Computed values

trigonal In3Ga2AlN6 (P3m1)
functional: DFT (r2SCAN)
remark: without LO-TO splitting
top optical phonon: 767 cm⁻¹

orthorhombic TaNbP2 (Pmm2)
functional: DFT (r2SCAN)
volume: 15.9 Å³ per atom

w-InN, -0.5% uniaxial strain along [0001]
functional: GFN1-xTB (tight binding)
lowest optical phonon at the zone centre (negative if imaginary): 67.39 cm⁻¹

In4GaPAs4 (R3m)
functional: DFT-PBEsol
volume: 26.5 Å³ per atom

monoclinic MgZn3O4 (Cm)
functional: DFT-PBE
volume: 12.3 Å³ per atom

tetragonal CsPbBr2Cl (P4/mmm), +0.8% biaxial strain in the (100) plane
functional: DFT (r2SCAN)
mean electron mass: 0.24 electron masses

WCr2Si6 (C222), +1% biaxial strain in the (001) plane
functional: MACE-MPA-0+D3(BJ) (machine-learned potential)
volume: 12.4 Å³ per atom

rhombohedral Li2TaNbO6 (R3), at 6 GPa
functional: DFT-PBEsol
volume: 10.1 Å³ per atom

monoclinic Y5LuTa2O14 (C2/m)
functional: DFT-PBEsol
mean distance from the Lu site to its 8 nearest neighbours: 2.455 Å

monoclinic Zr2TiN3 (P21/m)
functional: DFT-PBEsol
volume: 11.0 Å³ per atom

orthorhombic Li2CoCl4 (Cmmm), -4.5% biaxial strain in the (001) plane, other dimensions held
functional: DFT-PBE
net moment: 0.43 μB per atom
experiment: unstrained Li2CoCl4 (Cmmm): saturation moment per atom = 0.34 μB (powder, in a saturating field, 2.5 K, SQUID magnetisation at 70 kOe)

ZrNbSi4 (C2/m)
functional: DFT-PBEsol
energy of formation: -0.62 eV per atom

trigonal Ni2PBr (P3m1)
functional: DFT-PBEsol
density of states within about 0.2 eV of the Fermi level: 0.988 states/eV per atom
mean Fermi velocity: 2.561 10⁵ m/s
spin polarisation near the Fermi level: -35.83 %
largest spin moment on one atom: 0.503 μB

orthorhombic TaCoAl2 (Fmmm), +0.8% uniaxial strain along [010]
functional: DFT-PBEsol
density of states within about 0.4 eV of the Fermi level: 0.924 states/eV per atom
largest spin moment on one atom: 1.019 μB
energy relative to the unstrained cell: 0.645 meV/atom
uniaxial stress, positive in tension: 1.688 GPa

TiSiO4 (P2), -2.4% uniaxial strain along [010]
functional: SevenNet-0 (machine-learned potential)
energy relative to the unstrained cell: 2.115 meV/atom
uniaxial stress, positive in tension: -1.628 GPa

NiO, 2D form, -2.4% uniaxial strain in its plane, at right angles to a shortest lattice vector
functional: DFT-PBEsol
mean distance to the nearest neighbour: 1.842 Å
height between the outermost atoms: 0.087 Å
shortest distance from O to its first shell of neighbours: 1.842 Å
longest distance from O to its first shell of neighbours: 1.908 Å
transverse strain in the plane: 1.123 %